{"compound": "α-Bi", "method": "DFT (r2SCAN)", "remark": "doubtful", "DOS near E_F (about ±0.4 eV) [states/eV per atom]": 0.138}
{"compound": "TeMoO6", "space_group": "P21/m, monoclinic", "system": "lattice parameters set to WMoO6 values", "method": "rev-vdW-DF2", "remark": "doubtful", "DOS near E_F (about ±0.4 eV) [states/eV per atom]": 0.153}
{"compound": "TiSSe", "space_group": "P3m1, trigonal", "method": "DFT (LDA)", "DOS near E_F (about ±0.4 eV) [states/eV per atom]": 0.448}
{"compound": "Fe3Co4PtPd4", "space_group": "Pmm2", "method": "vdW-DF2", "DOS near E_F (about ±0.4 eV) [states/eV per atom]": 0.789, "spin polarization around the Fermi energy [%]": -60.10, "maximum local spin moment [μB]": 2.933}
{"compound": "zirconium niobium oxide (ZrNb3O8)", "space_group": "Pmm2, orthorhombic", "method": "DFT (PBEsol)", "remark": "doubtful: a missing or small moment may come from starting with too little spin, or none", "DOS near E_F (about ±0.4 eV) [states/eV per atom]": 0.272}
{"compound": "Pt2SSe3", "space_group": "P-3m1", "system": "P-3m1 order with 25% unlike pairs", "method": "DFT (r2SCAN)", "DOS near E_F (about ±0.4 eV) [states/eV per atom]": 0.189}
{"compound": "GaBNP", "space_group": "Amm2, orthorhombic", "method": "rVV10", "remark": "doubtful", "DOS near E_F (about ±0.4 eV) [states/eV per atom]": 0.094}
{"compound": "hafnium zirconium titanium nitride (HfZr2Ti3N6)", "space_group": "C2/m, monoclinic", "system": "under biaxial strain of -1.5% in the (001) plane", "method": "DFT (r2SCAN)", "DOS near E_F (about ±0.4 eV) [states/eV per atom]": 0.411, "E(ε) − E(0) [meV/atom]": 9.365, "mean biaxial stress (tension positive) [GPa]": -9.031}
{"compound": "sodium manganese vanadium oxide (Na2Mn3VO8)", "space_group": "R-3m, rhombohedral", "system": "at 2 GPa", "method": "DFT (PBEsol)", "DOS near E_F (about ±0.4 eV) [states/eV per atom]": 0.504, "spin polarization around the Fermi energy [%]": 1.02, "maximum local spin moment [μB]": 2.651}
{"compound": "breathing pyrochlore CuGaCr4S8", "method": "DFT (LDA)", "remark": "doubtful", "DOS near E_F (about ±0.4 eV) [states/eV per atom]": 0.203, "spin polarization around the Fermi energy [%]": 31.95}
{"compound": "ordered GeS1.25Se0.75", "space_group": "P3m1, trigonal", "method": "PBE+D3(BJ)", "DOS near E_F (about ±0.4 eV) [states/eV per atom]": 0.184}
{"compound": "iron cobalt boride (Fe7CoB4)", "space_group": "Amm2, orthorhombic", "system": "at 2.5 GPa", "method": "DFT (PBE)", "DOS near E_F (about ±0.4 eV) [states/eV per atom]": 0.795, "spin polarization around the Fermi energy [%]": -17.95, "maximum local spin moment [μB]": 1.959}
{"compound": "Hg-1223 (HgBa2Ca2Cu3O8)", "system": "[100] axis strained uniaxially by +0.8%", "method": "DFT (PBEsol)", "remark": "doubtful", "DOS near E_F (about ±0.4 eV) [states/eV per atom]": 0.150}
{"compound": "HfNbVMoO8", "space_group": "Pmmm, orthorhombic", "method": "DFT (PBEsol)", "DOS near E_F (about ±0.4 eV) [states/eV per atom]": 0.528, "spin polarization around the Fermi energy [%]": 73.76, "maximum local spin moment [μB]": 1.233}
{"compound": "Tl-Cd compound TlCd", "space_group": "P4/mmm, tetragonal", "method": "WC", "DOS near E_F (about ±0.4 eV) [states/eV per atom]": 0.420}
{"compound": "nickel zinc silicide (Ni2Zn3Si)", "space_group": "Fd-3m, cubic", "system": "at 6 GPa", "method": "RPBE", "remark": "doubtful", "DOS near E_F (about ±0.4 eV) [states/eV per atom]": 0.304}
{"compound": "WRe3S2Se6", "space_group": "P3m1, trigonal", "method": "DFT (LDA)", "remark": "doubtful", "DOS near E_F (about ±0.4 eV) [states/eV per atom]": 0.682}
{"compound": "hafnium zirconium titanium nitride (HfZrTiN3)", "space_group": "P3m1, trigonal", "method": "DFT (LDA)", "DOS near E_F (about ±0.4 eV) [states/eV per atom]": 0.334}
{"compound": "CoMnV2O7", "space_group": "C2", "system": "+3% uniaxial strain along [010], other dimensions held", "method": "DFT (PBEsol)", "DOS near E_F (about ±0.4 eV) [states/eV per atom]": 0.492, "spin polarization around the Fermi energy [%]": -52.71, "maximum local spin moment [μB]": 3.736, "E(ε) − E(0) [meV/atom]": 3.968, "uniaxial tensile stress (negative in compression) [GPa]": 3.858}
{"compound": "beta-Co", "system": "FM", "expt.": "Co (cubic close-packed (fcc), nanocrystalline, Fm-3m): ordered moment = 1.8 μB (film, 21.6 nm, for Co, 300 K, SQUID magnetometry)", "method": "DFT (r2SCAN)", "DOS near E_F (about ±0.4 eV) [states/eV per atom]": 0.735, "spin polarization around the Fermi energy [%]": -68.00, "maximum local spin moment [μB]": 1.957}
{"compound": "IrNi7Ge2Si6", "space_group": "Pm, monoclinic", "system": "under biaxial strain of +2% in the (001) plane", "method": "r²SCAN+rVV10", "DOS near E_F (about ±0.4 eV) [states/eV per atom]": 0.282}
{"compound": "Al4HfTaC5", "space_group": "R3m", "method": "DFT (PBE)", "DOS near E_F (about ±0.4 eV) [states/eV per atom]": 0.176}
{"compound": "Sb10Te3", "space_group": "R-3m, rhombohedral", "system": "under biaxial strain of +3% in the (0001) plane", "method": "DFT (PBE)", "DOS near E_F (about ±0.4 eV) [states/eV per atom]": 0.227}
{"compound": "ordered Pb2CdSe2Te0.5S0.5", "space_group": "Amm2, orthorhombic", "method": "DFT (PBEsol)", "remark": "doubtful", "DOS near E_F (about ±0.4 eV) [states/eV per atom]": 0.065}